Simulation summary

With MACE-MPA-0 (machine-learned potential), we obtain for Cd3Hg2S3Se2 (Imm2) a ΔE_f of -0.4 eV per atom.

Calculations on AgCo4IrTi2 (P4/mmm) with optB86b-vdW (remark: doubtful: it includes the strain energy of another functional's geometry) yield a ΔE_f of -0.2 eV per atom.

Calculations on Ag2CdSe2SiTe2 (Fmm2) with DFT (r2SCAN) yield a ΔE_f of -0.3 eV per atom.

With DFT-PBEsol, we obtain for V4O9 (Pnma) (+1% uniaxial strain along [010]) a net spin moment of 0.1 μ_B/atom.

With CHGNet 0.3.0 (machine-learned potential), we obtain for anti-CdI2-type dititanium monoxide (-3% uniaxial strain along [1-100], other dimensions held) a strain energy of 5.084 meV per atom and an applied uniaxial stress (σ > 0 for tension) of -3.898 GPa.

Calculations on a sheet of GeBi2Se4 with HSE12s (remark: doubtful) yield an EA of 4.8 eV.

Calculations on Cu4PtRh3 (P2/m) (at 4 GPa) with DFT-PBEsol yield a calculated band gap of 0.0 eV.

Calculations on gamma-gallium monoselenide (+2.4% uniaxial strain along [1-100]) with DFT (LDA) yield a calculated band gap of 0.5 eV. When unstrained GaSe (R3m) is measured, the band gap is 2.0 eV.

With DFT (r2SCAN), we obtain for Al2As3In2N (Amm2) (+4.5% shear strain between [100] and [001]) (remark: doubtful: the average over energy may be far from the value at the Fermi level itself, and can even change the other way) an electronic density of states near the Fermi level (within about 0.2 eV) of 0.104 states/eV per atom.

With PBE0@PBE, we obtain for GaP (R-3m) a calculated minimum direct energy gap of 2.560 eV. As measured, GaP (zincblende, F-43m) has a smallest direct gap of 2.78 eV (300 K).

Calculations on Ca2Al2Te5 (P-3m1) (+1.6% biaxial strain in the (0001) plane, other dimensions held) with HSE03 yield a calculated band gap of 0.8 eV.

Calculations on Hf3Se8Ti (R-3m) with HSE06+D3(BJ) yield a calculated band gap of 0.7 eV.

Calculations on Na3SF (Pm-3m) with TM yield a ΔE_f of -1.8 eV per atom.

Calculations on Pt6SnTa (P4/mmm) (on the lattice of TaPt6Ga) with DFT (r2SCAN) yield an electronic density of states near the Fermi level (within about 0.2 eV) of 0.464 states/eV per atom, an arithmetic mean of the Voigt and Reuss shear moduli of 97.01 GPa, a Young's modulus (Voigt–Reuss–Hill average) of 262.9 GPa, a C11 of 423.2 GPa, a C12 of 237.9 GPa and a C13 of 249.4 GPa.

With DFT (LDA), we obtain for Al2As3Ga5Sb4 (R3m) a ΔE_f of -0.2 eV per atom.

Calculations on MgO7Si2Ti (C2) with hybrid DFT (HSE06) yield a calculated minimum direct energy gap of 5.040 eV and an optical transition energy (median) of 11.46 eV.

Calculations on CGaTi3 (Pm-3m) (-1.5% biaxial strain in the (001) plane) with PBEsol+SOC yield an electronic density of states near the Fermi level (within about 0.2 eV) of 0.621 states/eV per atom.

With SevenNet-l3i5 (machine-learned potential), we obtain for Pb2HgSSe2 (Cmc21) a lowest zone-centre optic mode frequency (negative when imaginary) of 25.89 cm-1.

With DFT (r2SCAN), we obtain for Al5As5InSb (Cm) (+1.6% uniaxial strain along [010]) a strain energy of 1.991 meV per atom and an applied uniaxial stress (σ > 0 for tension) of 1.606 GPa.

Calculations on AgSnGaF6 (P3) with hybrid DFT (HSE06) yield a calculated band gap of 5.0 eV.

With DFT-PBEsol, we obtain for BiPTi2 (P63/mmc) an average volume per atom of 18 Å³ per atom.

Calculations on Cs2NaNF6 (Fm-3m) (at 3 GPa) with hybrid DFT (HSE06) yield a CBM effective mass of 1.40 m0.

With rMS-RPBEl, we obtain for Ga3Pt5 (Pbam) (-1% uniaxial strain along [001]) an electronic density of states near the Fermi level (within about 0.4 eV) of 0.289 states/eV per atom.

Calculations on C16H14IN3S2 (P1) with r²SCAN+rVV10 yield a hole conductivity effective mass (directional harmonic mean) of 8.273 m0.